First-principles data

Task: estimate the r2SCAN+U result for LaMn2O5 (space group Pbam).
Answer: slope of E_g versus pressure 2.6 meV/GPa, theoretical slope of E_g versus the natural logarithm of volume -0.40 eV, theoretical derivative of the smallest direct gap with respect to ln V -0.44 eV, volume dependence of the magnetic moment, ∂ln m/∂ln V 0.33 and B 155 GPa

Q: What does r²SCAN give for InSiP3 (space group No. 62)?
A: The slope of E_g versus pressure is -19.6 meV/GPa, the theoretical slope of E_g versus the natural logarithm of volume is 1.44 eV, the theoretical derivative of the smallest direct gap with respect to ln V is -1.53 eV and the B is 73.4 GPa.

Task: estimate the r2SCAN+U result for GaAlVF6 (space group No. 149).
Answer: slope of E_g versus pressure 154 meV/GPa, theoretical slope of E_g versus the natural logarithm of volume -5.71 eV, theoretical derivative of the smallest direct gap with respect to ln V -5.82 eV, volume dependence of the magnetic moment, ∂ln m/∂ln V 0.00 and B 37.2 GPa

Q: What does r²SCAN give for ZnTiN2 (space group No. 33)?
A: The slope of E_g versus pressure is 1.4 meV/GPa, the theoretical slope of E_g versus the natural logarithm of volume is -0.23 eV, the theoretical derivative of the smallest direct gap with respect to ln V is -0.92 eV and the B is 170 GPa.

Task: estimate the r²SCAN result for RbBe2(BO3)F2 (space group No. 167).
Answer: slope of E_g versus pressure 180 meV/GPa, theoretical slope of E_g versus the natural logarithm of volume -6.11 eV, theoretical derivative of the smallest direct gap with respect to ln V -6.11 eV and B 33.9 GPa

Q: What does r²SCAN give for Ra2B2O5 (space group No. 2)?
A: The slope of E_g versus pressure is 138 meV/GPa, the theoretical slope of E_g versus the natural logarithm of volume is -5.45 eV, the theoretical derivative of the smallest direct gap with respect to ln V is -5.29 eV and the B is 39.5 GPa.

Q: What does r2SCAN+rVV10 give for Mn3PS8 (space group No. 166)?
A: The slope of E_g versus pressure is -24.3 meV/GPa, the theoretical slope of E_g versus the natural logarithm of volume is 0.73 eV, the theoretical derivative of the smallest direct gap with respect to ln V is -0.40 eV, the volume dependence of the magnetic moment, ∂ln m/∂ln V is 0.27 and the B is 29.9 GPa.

Task: estimate the r2SCAN+rVV10 result for C6H4CuN5 (space group No. 2).
Answer: slope of E_g versus pressure -14.2 meV/GPa, theoretical slope of E_g versus the natural logarithm of volume 0.25 eV, theoretical derivative of the smallest direct gap with respect to ln V 0.56 eV and B 18.0 GPa

Q: What does r2SCAN+rVV10 give for KHgSbS3 (space group No. 15)?
A: The slope of E_g versus pressure is -132 meV/GPa, the theoretical slope of E_g versus the natural logarithm of volume is 2.82 eV, the theoretical derivative of the smallest direct gap with respect to ln V is 0.91 eV and the B is 21.3 GPa.

Task: estimate the r²SCAN result for EuVO4 (space group I41/a).
Answer: slope of E_g versus pressure 28.7 meV/GPa, theoretical slope of E_g versus the natural logarithm of volume -3.96 eV, theoretical derivative of the smallest direct gap with respect to ln V -3.60 eV, volume dependence of the magnetic moment, ∂ln m/∂ln V 0.19 and B 138 GPa
As measured, it has a bulk modulus of 135 GPa (powder, high-pressure XRD in methanol-ethanol-water).

Q: What does r²SCAN give for Er(ClO4)3 (space group No. 176) (remark: 4f levels left out)?
A: The slope of E_g versus pressure is 80.3 meV/GPa, the theoretical slope of E_g versus the natural logarithm of volume is -2.32 eV, the theoretical derivative of the smallest direct gap with respect to ln V is -2.67 eV and the B is 28.8 GPa.

Q: What does r2SCAN+rVV10 give for Hg2(H4TeO6)(H6TeO6)·2H2O (space group No. 2)?
A: The slope of E_g versus pressure is -22.2 meV/GPa, the theoretical slope of E_g versus the natural logarithm of volume is 0.43 eV, the theoretical derivative of the smallest direct gap with respect to ln V is 0.05 eV and the B is 19.2 GPa.

Q: What does r2SCAN+rVV10 give for Cs2YbBr2F2 (space group No. 139)?
A: The slope of E_g versus pressure is 141 meV/GPa, the theoretical slope of E_g versus the natural logarithm of volume is -3.69 eV, the theoretical derivative of the smallest direct gap with respect to ln V is -3.69 eV and the B is 26.3 GPa.

Task: estimate the r²SCAN result for LaRhTeO6 (space group No. 163).
Answer: slope of E_g versus pressure 21.1 meV/GPa, theoretical slope of E_g versus the natural logarithm of volume -3.06 eV, theoretical derivative of the smallest direct gap with respect to ln V -2.99 eV and B 145 GPa

Task: estimate the r²SCAN result for KPdPaS3 (space group Cmcm).
Answer: slope of E_g versus pressure 17.7 meV/GPa, theoretical slope of E_g versus the natural logarithm of volume -0.64 eV, theoretical derivative of the smallest direct gap with respect to ln V -0.59 eV and B 36.1 GPa

Task: estimate the r2SCAN+rVV10 result for NaTc12Br25 (space group P-1).
Answer: slope of E_g versus pressure -52.8 meV/GPa, theoretical slope of E_g versus the natural logarithm of volume 0.81 eV, theoretical derivative of the smallest direct gap with respect to ln V 0.79 eV and B 15.3 GPa